Computed values

cooperite (platinum(II) sulfide)
functional: r2SCAN+rVV10
volume: 18 Å³ per atom
measured: volume = 18.36 Å³/atom (diffraction)

perovskite sodium magnesium fluoride in No. 62
functional: vdW-DF2
volume: 12 Å³ per atom
measured: volume = 11.20 Å³/atom (175 K, diffraction)

cubic Laves phase HoPt2
functional: rVV10
volume: 19 Å³ per atom
measured: volume = 18.19 Å³/atom (diffraction)

Cd1 Se4 Sn1 Tl2 in No. 121
functional: BEEF-vdW
volume: 31 Å³ per atom

UB2 in P6/mmm
functional: r2SCAN
volume: 11 Å³ per atom
measured: volume = 11.28 Å³/atom (diffraction)

anatase TiO2 in I41/amd
functional: PBE+D3
volume: 11 Å³ per atom
measured: volume = 12.01 Å³/atom (diffraction)

scheelite YLF
functional: PBE+D3
volume: 12 Å³ per atom
measured: volume = 11.93 Å³/atom (diffraction)

monoclinic germanium phosphide
functional: revTPSS
volume: 22 Å³ per atom
measured: volume = 20.75 Å³/atom (90 K, diffraction)

HgF (mercurous fluoride) in No. 139
functional: PET-OMATPES (a learned potential that was trained on r2SCAN), at its own relaxed structure and not DFT's
volume: 18 Å³ per atom
measured: volume = 18.25 Å³/atom (diffraction)

LaPdBi in F-43m
functional: r2SCAN+rVV10
volume: 27 Å³ per atom

hcp yttrium
functional: PBE+D3
volume: 32 Å³ per atom
measured: volume = 33.01 Å³/atom (diffraction)

alpha-titanium(III) oxide
functional: SCAN
volume: 10 Å³ per atom
measured: volume = 10.53 Å³/atom (diffraction)

Ge3 Sc5 in No. 193
functional: AM05
volume: 20 Å³ per atom

Ba2 In1 Sb1 Se5 in No. 36
functional: r2SCANh
volume: 30 Å³ per atom
measured: volume = 29.56 Å³/atom (153 K, diffraction)

AlBr3 (aluminum bromide) in No. 14
functional: PBE
remark: it relaxed far from the starting structure
volume: 47 Å³ per atom
measured: volume = 33.86 Å³/atom (diffraction)

Heusler Co2TiAl in Fm-3m
functional: HSE06+D3
volume: 12 Å³ per atom

MnB4 (manganese tetraboride) in No. 14
functional: PBE
volume: 7 Å³ per atom
measured: MnB4 (C2/m): volume = 7.33 Å³/atom (diffraction)

Bi1 P2 S7 Tl2 in No. 15
functional: PBE
volume: 28 Å³ per atom
measured: volume = 25.30 Å³/atom (175 K, diffraction)

Tl2S (thallium(I) sulfide) in No. 146
functional: vdW-DF2
remark: it relaxed far from the starting structure
volume: 36 Å³ per atom
measured: volume = 28.91 Å³/atom (diffraction)

Mg3Cd in P63/mmc
functional: vdW-DF-cx
volume: 22 Å³ per atom

Ag1 Hf1 in No. 129
functional: PBEsol
volume: 19 Å³ per atom

HfMo2 in Fd-3m
functional: HSEsol
volume: 17 Å³ per atom
measured: volume = 17.97 Å³/atom (diffraction)

haydeeite (Cu3Mg(OH)6Cl2)
functional: SCAN
volume: 11 Å³ per atom
measured: volume = 10.88 Å³/atom (293 K, diffraction)

Mo5Ge3 in P63/mcm
functional: revPBE
volume: 16 Å³ per atom